- AsB$_{3}$O$_{6}$ (No. 5), +1% uniaxial strain along [001]: PBEsol calculated energy gap 4.53 eV
- In$_{3}$GaSbAs$_{3}$ (No. 6): PET-OMAD-S (machine-learned potential) E$_{form}$ -0.15 eV atom⁻¹
- HfZrGe$_{2}$O$_{8}$ (No. 82): revTPSS (remark: doubtful: it includes the strain energy of another functional's geometry) E$_{form}$ -2.59 eV atom⁻¹
- HfSeO, sheet, +0.5% biaxial strain in its plane: rVV10 (remark: doubtful) valence band maximum below the vacuum level 3.95 eV
- MnS (No. 36): r²SCAN+rVV10 calculated energy gap 2.08 eV
- ZnIn$_{4}$SiN$_{6}$ (No. 8): SevenNet-0 (machine-learned potential) minimum optical phonon frequency ω$_{min}$ at the Γ point (imaginary modes negative) 92.78 cm^-1
- Sc$_{3}$AlN$_{4}$ (No. 47), +0.75% biaxial strain in the (100) plane: r2SCAN volume per atom 10.9 Å³/atom
- InSbTe$_{2}$Se, ultrathin sheet: PBE (remark: doubtful) E$_{vac}$ − E$_{CBM}$ 5.09 eV
- WTa7 (P2/m): PET-OMat-S (machine-learned potential) bulk elastic modulus 195 GPa
- RbAu3O2 (P-3m1): GW (G0W0@LDA) (remark: doubtful: the step to a band edge, which was taken from another method's bands, may not hold here) calculated energy gap 3.10 eV
- AlGaO3 (R3c): HSE06@PBE calculated energy gap 5.69 eV; vs measured: AlGaO3 (alloy, R-3c): band gap 6.45 eV (film, XPS energy-loss onset)
- GaAl2N3 (P3m1): MACE-MPA-0+D3(BJ) (machine-learned potential) E$_{form}$ -1.24 eV atom⁻¹
- MoTaN$_{2}$ (No. 187): PBEsol near-Fermi-level density of states (DOS, window half-width ≈ 0.2 eV) 0.509 states/eV per atom, Fermi-surface average of v$_{F}$ 3.634 10⁵ m/s
- V4WCN4 (P3m1): PET-OMat-S (machine-learned potential) E$_{form}$ -0.89 eV atom⁻¹
- BN, ultrathin sheet: r2SCAN E$_{vac}$ − E$_{CBM}$ 0.79 eV
- Mg$_{2}$Zn$_{3}$O$_{5}$ (No. 44), -4.5% uniaxial strain along [100], other dimensions held: PBEsol ΔE vs. the undeformed cell 17.31 meV per atom, stress along the uniaxial loading direction (positive for tension) -10.26 GPa
- orthorhombic PtSi (Pnma), +2% biaxial strain in the (001) plane, other dimensions held: SevenNet-0 (machine-learned potential) ΔE vs. the undeformed cell 9.148 meV per atom, mean biaxial stress (tension positive) 4.170 GPa
- La8Se (P-62m): PET-OMAD-S (machine-learned potential) E$_{form}$ -0.46 eV atom⁻¹
- ScGaN$_{2}$ (No. 115), +4.5% uniaxial strain along [100]: PBE average electron effective mass 0.29 m_e
- K5Cl4I (P4/mmm): PBE calculated energy gap 3.84 eV
- WCoSi (No. 62): PBE E$_{form}$ -0.39 eV atom⁻¹
- LaYO3 (P3m1): LDA calculated energy gap 3.97 eV
- TaNbN (No. 156): r2SCAN (remark: doubtful: it includes the strain energy of another functional's geometry) E$_{form}$ -0.94 eV atom⁻¹
- Sb$_{2}$Te$_{3}$ (No. 62), +3% biaxial strain in the (100) plane: PET-OMat-S+D3(BJ) (machine-learned potential) ΔE vs. the undeformed cell 9.727 meV per atom, mean biaxial stress (tension positive) 1.538 GPa